We ran r²SCAN on GaMgPd in P$\bar{6}$m2 and found that its density of states within about 0.2 eV of the Fermi level is 0.262 states/eV per atom, its mean Fermi velocity is 9.564 10⁵ m/s, its Drude plasma energy (mean over directions) is 6.505 eV, its Drude plasma energy (in the basal plane) is 7.187 eV, its Drude plasma energy (along c) is 4.862 eV and its resistivity times mean free path, ρλ (mean over directions) is 12.21 10⁻¹⁶ Ω m².
When Cu$_{5}$SeZn in P4/mmm is calculated with TM, the density of states within about 0.2 eV of the Fermi level is 0.364 states/eV per atom.
When famatinite-type AsCu$_{3}$Se$_{4}$ is calculated with r²SCAN, the density of states within about 0.2 eV of the Fermi level is 0.260 states/eV per atom.
We ran LDA on Ga2At3 in I41/amd (-1.5% biaxial strain in the (110) plane) (remark: doubtful) and found that its density of states within about 0.2 eV of the Fermi level is 0.162 states/eV per atom.
We ran r²SCAN on delafossite PdCoO2 in R-3m (at 7.5 GPa) and found that its density of states within about 0.2 eV of the Fermi level is 0.113 states/eV per atom, its Drude plasma energy (mean over directions) is 3.912 eV, its Drude plasma energy (in the basal plane) is 4.789 eV, its resistivity times mean free path, ρλ (mean over directions) is 22.82 10⁻¹⁶ Ω m² and its resistivity times mean free path, ρλ (in the basal plane) is 15.23 10⁻¹⁶ Ω m². In experiments on PdCoO2 (R-3m), the plasma energy is 4.13 eV (in the basal plane, at 295 K, from the optical conductivity, on a single crystal). In experiments on PdCoO2 (R-3m) at ambient pressure, the plasma energy is 4.13 eV (in the basal plane, Drude-Lorentz fit to infrared conductivity).
We ran r2SCAN+SOC on Al$_{2}$RhTi in I4/mmm (under 4.5 GPa) and found that its density of states within about 0.2 eV of the Fermi level is 0.718 states/eV per atom, its largest spin moment on one atom is 0.978 μB and its largest orbital moment on one atom, in size is 0.003 μB.
When Se$_{2}$Te$_{2}$WZr in P$\bar{6}$m2 is calculated with rVV10 (remark: doubtful), the density of states within about 0.2 eV of the Fermi level is 0.730 states/eV per atom.
We ran WC on Cu3Ge in Pm-3m and found that its density of states within about 0.2 eV of the Fermi level is 0.324 states/eV per atom and its mean Fermi velocity is 9.659 10⁵ m/s.